Computed values

- InGaAlN₃ (#8), under biaxial strain of -0.8% in the (010) plane: r2SCAN theoretical smallest valence-to-conduction band gap at the same k-point 1.796 eV
- ordered Cd₀.₂₅Zn₀.₇₅Se₀.₇₅Te₀.₂₅ (#25), -1.2% [010] uniaxial strain: r2SCAN theoretical smallest valence-to-conduction band gap at the same k-point 1.246 eV
- Al₂GaB₂P₅ (#8), +1.5% [010] uniaxial strain: HSE06 theoretical smallest valence-to-conduction band gap at the same k-point 1.340 eV, ΔE vs. the undeformed cell 2.098 meV/atom, uniaxial stress (tension positive) 2.686 GPa
- Li₂InRhO₄ (#10): r2SCAN+D3(BJ)-ATM theoretical smallest valence-to-conduction band gap at the same k-point 1.692 eV
- GaAl2As3 (Imm2), at 4 GPa: HSE06 theoretical smallest valence-to-conduction band gap at the same k-point 2.407 eV
- Hf2TiS5Se (Cm), +4.5% uniaxial strain along [100], other dimensions held: HSE06+D3(BJ) theoretical smallest valence-to-conduction band gap at the same k-point 1.181 eV, ΔE vs. the undeformed cell 5.930 meV/atom, uniaxial stress (tension positive) 1.761 GPa
- BaSnF₆ (#166), -2% [11-20] uniaxial strain: HSE06 theoretical smallest valence-to-conduction band gap at the same k-point 7.618 eV, ΔE vs. the undeformed cell 1.061 meV/atom, uniaxial stress (tension positive) -1.106 GPa
- Sr₅MgO₆ (#12), under biaxial strain of +3% in the (100) plane, other dimensions fixed: optB88-vdW theoretical smallest valence-to-conduction band gap at the same k-point 3.211 eV
- ordered Mg₀.₅Cd₀.₅S (#156), -1% [1-100] uniaxial strain: RS-DDH theoretical smallest valence-to-conduction band gap at the same k-point 3.334 eV
- Ba₂Sc₂O₅ (#123), at 9 GPa: WC theoretical smallest valence-to-conduction band gap at the same k-point 1.612 eV
- SrBi₂O₄ (#12): HSE06+D3(BJ) theoretical smallest valence-to-conduction band gap at the same k-point 3.861 eV
- PbGe2S2Se (Cmc21), on the lattice of PbSn2S2Se: OFR2 theoretical smallest valence-to-conduction band gap at the same k-point 1.455 eV
- In3AlSbP3 (Pmm2): evGW@r2SCAN theoretical smallest valence-to-conduction band gap at the same k-point 1.339 eV
- Pb₃CdSSe₃ (#8): vdW-DF3-opt1 theoretical smallest valence-to-conduction band gap at the same k-point 0.885 eV
- K2ThBr6 (P-31m), +2% uniaxial strain along [11-20], other dimensions held: r2SCAN+rVV10+SOC theoretical smallest valence-to-conduction band gap at the same k-point 4.373 eV
- ordered CaTe₀.₂Se₀.₈ (#71), at 0.5 GPa: HSE06 theoretical smallest valence-to-conduction band gap at the same k-point 2.760 eV
- Sr₂Sb₂O₅ (#12): AM05 theoretical smallest valence-to-conduction band gap at the same k-point 1.529 eV
- CsKPbF₆ (#149): CAM-B3LYP theoretical smallest valence-to-conduction band gap at the same k-point 9.017 eV
- SrTiP2O8 (C2/m): DD-RSH-CAM theoretical smallest valence-to-conduction band gap at the same k-point 6.659 eV
- LaTeCl (#129): WC theoretical smallest valence-to-conduction band gap at the same k-point 0.427 eV
- ordered ScTe₀.₅Se₁.₅ (#1): r2SCAN+SOC theoretical smallest valence-to-conduction band gap at the same k-point 0.645 eV
- SrTiO₃ (#11), -3% [001] uniaxial strain: HISS theoretical smallest valence-to-conduction band gap at the same k-point 6.712 eV [measured: unstrained SrTiO3 (cubic perovskite, Pm-3m): smallest direct gap = 3.75 eV]
- Ga₇P₃As₄ (#160): HSE06 theoretical smallest valence-to-conduction band gap at the same k-point 1.720 eV, directionally averaged hole effective mass (harmonic mean) 0.215 mₑ
- SrCaAuSb (#216): GW (G0W0@PBE) theoretical smallest valence-to-conduction band gap at the same k-point 1.022 eV
- GaAlB₃N₅ (#160), at 10 GPa: PBEsol theoretical smallest valence-to-conduction band gap at the same k-point 3.328 eV
- trigonal Se (P3121), +1.5% biaxial strain in the (0001) plane: r2SCAN+rVV10 theoretical smallest valence-to-conduction band gap at the same k-point 1.362 eV [measured: unstrained Se (P3221): smallest direct gap = 1.95 eV (at an unstated temperature)]
- CaMgPH (#166), under biaxial strain of -1% in the (11-20) plane: TASK theoretical smallest valence-to-conduction band gap at the same k-point 3.354 eV
- CsScTe₂ (#194): PBEsol theoretical smallest valence-to-conduction band gap at the same k-point 1.282 eV
- ordered Rb₀.₅K₀.₅AgTe (#164): optB88-vdW theoretical smallest valence-to-conduction band gap at the same k-point 0.569 eV
- Ga5P3Sb2 (R3m): HSE06 theoretical smallest valence-to-conduction band gap at the same k-point 0.364 eV
- ordered Ga₀.₅Al₀.₅Te₀.₁₂₅Se₀.₈₇₅ (#156), +2% [11-20] uniaxial strain: HSE06+D3(BJ) theoretical smallest valence-to-conduction band gap at the same k-point 1.754 eV, ΔE vs. the undeformed cell 2.724 meV/atom, uniaxial stress (tension positive) 1.752 GPa
- Sr₂NH (#164): HSE06 theoretical smallest valence-to-conduction band gap at the same k-point 2.655 eV